Simulation summary

At the PBE level, MnCoAs2 (Pmn21) shows a cell parameter a of 3.452 Å, a cell parameter along the b axis of 5.376 Å, a cell length c of 5.967 Å, a density of 7.910 g cm⁻³, a mean NN distance of 2.342 Å and a shortest bond length from Co to its first coordination sphere of 2.349 Å.

According to PET-OMat-S (machine-learned potential), RuNiIrSi6 (Imm2) (remark: without LO-TO splitting) has a highest-frequency Γ mode without LO–TO splitting of 377 cm-1.

As measured, unstrained WS2 (P63/mmc) has a volume of 17.68 Å³/atom (diffraction). According to GFN1-xTB (tight binding), WS2 (P63/mmc) (+1.5% (0001) biaxial strain) has a cell volume per atom of 17.5 Å³/atom.

At the PET-OMat-S (machine-learned potential) level, Ba2SbNbTe6 (P-3m1) shows a formation energy of -0.71 eV atom⁻¹.

According to vdW-DF-cx, Zn3SeTe2 (P3m1) has a theoretical minimum direct band gap of 0.853 eV.

At the PBEsol level, PbMgFeH6 (F-43m) (at 12 GPa) shows a cell volume per atom of 7.9 Å³/atom.

At the PBE level, ZnHgTe2 (P-4m2) (remark: without LO-TO splitting) shows a highest-frequency Γ mode without LO–TO splitting of 160 cm-1.

Experimentally, GaN (P63mc) has an electronic permittivity of 5.35 and a refractive index of 2.3 (wurtzite, at 1550 nm). According to PBE, wurtzite GaN (P63mc) has a lowest zone-center optical phonon frequency (negative if imaginary) of 137.4 cm-1, an orientationally averaged electronic relative permittivity εr,∞ of 5.984 and a mean long-wavelength refractive index of 2.446.

At the LDA level, Ag4Bi (Ccce) shows a theoretical Eg of 0.00 eV.

According to MACE-MPA-0 (machine-learned potential), Al5InN6 (P3m1) ([0001]–[11-20] shear strain: +5.4%) has an E_strained − E_unstrained of 7.580 meV/atom and a shear stress of 3.963 GPa.

According to PET-OMat-S (machine-learned potential), Ti3WSi2Ge2 (Pm) has a cell volume per atom of 15.5 Å³/atom.

At the SevenNet-0 (machine-learned potential) level, Ga2AlAs3 (C222) shows a longitudinal sound speed in the polycrystalline material of 4.666 km/s, an aggregate shear-wave velocity VS of 2.511 km/s and a Debye temperature (elastic) of 290.6 K.

According to PET-OMAD-S (machine-learned potential), Mo2WNb (Pm) has a bulk modulus of 241 GPa.

At the PBE level, NaBaZrBiO6 (P4/nmm) shows a cell volume per atom of 14.9 Å³/atom.

According to PBEsol, TiGeSi (F222) (+1% biaxial strain in the (001) plane) has an electronic DOS in a window of about ±0.2 eV centered on the Fermi energy of 0.355 states/eV per atom, an E_strained − E_unstrained of 2.261 meV/atom and an average in-plane normal stress (+ tensile, − compressive) of 2.775 GPa.

According to PET-OMat-S (machine-learned potential), Zr8C3N5 (Cm) has a cell volume per atom of 12.5 Å³/atom.